Computed values

We ran r²SCAN on Ba2CrO3F in P4/nmm and found that its magnetic moment is 0.43 μB per atom. We ran PBE on orthorhombic WTi2VO8 in C222, no. 21 and found that its magnetic moment is 0.21 μB per atom. We ran PBEsol on rhombohedral chromium sesquisulfide in R-3, no. 148 (remark: not the ground state) and found that its magnetic moment is 1.20 μB per atom. We ran r²SCAN on BaYCo4O7 in Cmc21 and found that its magnetic moment is 0.07 μB per atom. We ran PBEsol on tetragonal Nb4VN5 in I4/mmm, no. 139 and found that its magnetic moment is 0.10 μB per atom. We ran LDA on Fe4CoPtNi2 in P4mm and found that its magnetic moment is 1.79 μB per atom. When Cu2CoSnS4 in Fmm2 is calculated with PBEsol0, the magnetic moment is 0.00 μB per atom. When cubic Fe2Co21B6 in Fm-3m, no. 225 is calculated with rSCAN, the magnetic moment is 1.21 μB per atom. We ran SCAN on orthorhombic FePd3 in Pmmm, no. 47 and found that its magnetic moment is 1.04 μB per atom. Experimentally, FePd3 (Pm-3m) has a saturation moment per atom of 1.09 μB (experimental moment per formula unit). We ran RPBE on infinite-layer CaFeO2 in P4/mmm, no. 123 and found that its magnetic moment is 0.80 μB per atom. We ran PBE on monoclinic Hf2Ti2VSi3 in Pm, no. 6 ((010) plane strained biaxially by +0.75%) and found that its magnetic moment is 0.08 μB per atom. We ran LDA on V3Sb2Se3 in P-62m (+1.2% uniaxial strain along [0001]) and found that its magnetic moment is 0.44 μB per atom. We ran PBE on rhombohedral InSbNi2O6 in R3, no. 146 and found that its magnetic moment is 0.01 μB per atom. When B2 NiMn (P = 10 GPa) is calculated with PBEsol, the magnetic moment is 2.13 μB per atom. When Mn2NiVO6 in P21/m is calculated with PBE+U, the magnetic moment is 0.70 μB per atom. We ran r²SCAN on monoclinic Fe5CrO8 in P2/m, no. 10 and found that its magnetic moment is 0.71 μB per atom.